First-principles data

compound & symmetry & case & functional & remark & result & observed \\
\hline
cubic SiTi & Fm-3m & - & GGA-PBEsol & - & density of states at the Fermi energy 0.286 states/eV per atom; avg. Fermi velocity vF 3.231 10⁵ m/s & - \\
MnCoNi6 & P4/mmm & +1.6% biaxial strain in the (001) plane & GGA-PBEsol & doubtful & density of states at the Fermi energy 1.094 states/eV per atom & - \\
orthorhombic Ti2TaNbSi2Ge2 & Pmm2 & biaxial ε∥ = +1%, (010) plane & GGA-PBEsol & - & density of states at the Fermi energy 0.500 states/eV per atom & - \\
orthorhombic W2AlNi & Pmm2 & P = 8 GPa & GGA-PBE & - & density of states at the Fermi energy 1.000 states/eV per atom; avg. Fermi velocity vF 2.533 10⁵ m/s & - \\
MnFeBr4 & - & 2D sheet & r²SCAN & doubtful: the run may have ended in a false, metastable or unconverged electronic or spin state & density of states at the Fermi energy 0.910 states/eV per atom; degree of spin polarisation around EF -100 %; maximum site-projected spin moment 4.460 Bohr magnetons & - \\
δ′-dititanium nitride & I4_1/amd & biaxial ε∥ = +3%, (001) plane & optB88-vdW & - & density of states at the Fermi energy 0.527 states/eV per atom & - \\
hexagonal molybdenum disilicide & P6/mmm & - & PBE+D2 & - & density of states at the Fermi energy 0.509 states/eV per atom; energy per atom referenced to the P6222 structure 661.5 meV per atom & - \\
trigonal TaMoS2Se2 & P3m1 & P = 6 GPa & LDA & - & density of states at the Fermi energy 0.527 states/eV per atom & - \\
GdCu5 & P6/mmm & +2% biaxial strain in the (0001) plane & r²SCAN & doubtful & density of states at the Fermi energy 0.783 states/eV per atom; degree of spin polarisation around EF -39.55 %; mean biaxial stress (tension positive) 2.167 GPa & - \\
B1 indium nitride & - & - & rev-vdW-DF2 & - & density of states at the Fermi energy 0.017 states/eV per atom; G_VRH 98.37 GPa; isotropic Young's modulus in the Voigt–Reuss–Hill (VRH) scheme 245.2 GPa; c11 264.2 GPa; c12 109.6 GPa; c44 115.6 GPa & - \\
orthorhombic Si5Ge2CSn2 & Imm2 & P = 3 GPa & GGA-PBE & - & density of states at the Fermi energy 0.122 states/eV per atom & - \\
tetragonal Pb2HfNbO6 & P4mm & P = 9 GPa & GGA-PBEsol & - & density of states at the Fermi energy 0.417 states/eV per atom; enthalpy difference with respect to the P4/mmm structure 8.07 meV per atom & - \\
HfZrCSe & R3m & +1.2% biaxial strain in the (0001) plane & GGA-PBE & doubtful: the smearing may have much effect on the result & density of states at the Fermi energy 0.242 states/eV per atom & - \\
IrMoO4 & Cmmm & at 5 GPa & GGA-PBE & not the ground state & density of states at the Fermi energy 0.362 states/eV per atom; degree of spin polarisation around EF 23.30 %; maximum site-projected spin moment 0.588 Bohr magnetons & - \\
Zr3TiZnAl3 & Pm & - & GGA-PBE & doubtful & density of states at the Fermi energy 0.855 states/eV per atom & - \\
PtNi3Al4 & P4/mmm & +0.8% biaxial strain in the (001) plane & GGA-PBEsol & - & density of states at the Fermi energy 0.419 states/eV per atom & - \\
orthorhombic MnWCoNi & Fmmm & biaxial ε∥ = +0.75%, (001) plane & LDA & - & density of states at the Fermi energy 1.348 states/eV per atom; E_strain 2.231 meV per atom; mean biaxial stress (tension positive) 4.395 GPa & - \\
orthorhombic PtNiGeSi & Pmn2_1 & - & GGA-PBEsol & - & density of states at the Fermi energy 0.308 states/eV per atom & - \\
tetragonal Ba2TiMnO6 & P4/mmm & constrained to the Ba2ZrMnO6 lattice & GGA-PBE & - & density of states at the Fermi energy 0.189 states/eV per atom; maximum site-projected spin moment 2.571 Bohr magnetons & - \\
dhcp aluminum & - & - & GGA-PBEsol & doubtful & density of states at the Fermi energy 0.390 states/eV per atom; avg. Fermi velocity vF 11.79 10⁵ m/s & - \\
rhombohedral MgPb & R-3m & - & GGA-PBEsol & - & density of states at the Fermi energy 0.302 states/eV per atom; G_VRH 15.17 GPa; isotropic Young's modulus in the Voigt–Reuss–Hill (VRH) scheme 40.53 GPa; c11 61.87 GPa; c12 29.27 GPa; c13 32.10 GPa & - \\
cubic Ti3Sn & Pm-3m & - & r²SCAN & - & density of states at the Fermi energy 0.929 states/eV per atom; avg. Fermi velocity vF 2.105 10⁵ m/s & - \\
hexagonal Gd2Au2GaP & P-6m2 & - & r²SCAN & - & density of states at the Fermi energy 0.543 states/eV per atom; maximum site-projected spin moment 7.116 Bohr magnetons & - \\
cubic Pr2NiTiO6 & Fm-3m & - & GGA-PBEsol & doubtful & density of states at the Fermi energy 2.281 states/eV per atom; degree of spin polarisation around EF 100 % & - \\
orthorhombic indium bismuthide & Pmmn & biaxial ε∥ = -3%, (001) plane & GGA-PBEsol & - & density of states at the Fermi energy 0.458 states/eV per atom; mean biaxial stress (tension positive) -0.855 GPa & - \\
Pd2HgAg & C2/m & +2% biaxial strain in the (010) plane, other dimensions held & GGA-PBEsol & - & density of states at the Fermi energy 0.460 states/eV per atom; E_strain 13.39 meV per atom; mean biaxial stress (tension positive) 6.093 GPa & - \\
monoclinic PtIr3GeSi3 & Pm & - & r²SCAN & - & density of states at the Fermi energy 0.220 states/eV per atom & - \\
tetragonal La2ScTiO6 & I4/m & - & GGA-PBE & - & density of states at the Fermi energy 0.469 states/eV per atom; degree of spin polarisation around EF 73.28 %; maximum site-projected spin moment 0.438 Bohr magnetons & - \\
B1 zirconium carbide & - & - & GGA-PBE & - & density of states at the Fermi energy 0.153 states/eV per atom; avg. Fermi velocity vF 5.359 10⁵ m/s; G_VRH 164.9 GPa; isotropic Young's modulus in the Voigt–Reuss–Hill (VRH) scheme 397.3 GPa; c11 468.4 GPa; c12 102.3 GPa & shear modulus = 170 GPa (cubic, polycrystal, 293 K), Young's modulus = 400 GPa (ceramic, typical value), C11 = 470 GPa (rock salt (B1)), C12 = 100 GPa (roughly, at room temperature, from phonon dispersion curves) \\
TaO2 & - & sheet & LDA & - & density of states at the Fermi energy 0.642 states/eV per atom & - \\
tetragonal Y6AlC2Pb & P4/mmm & - & LDA & - & density of states at the Fermi energy 0.314 states/eV per atom & - \\
orthorhombic PdNiGe2 & Pmn2_1 & - & GGA-PBE & - & density of states at the Fermi energy 0.298 states/eV per atom & - \\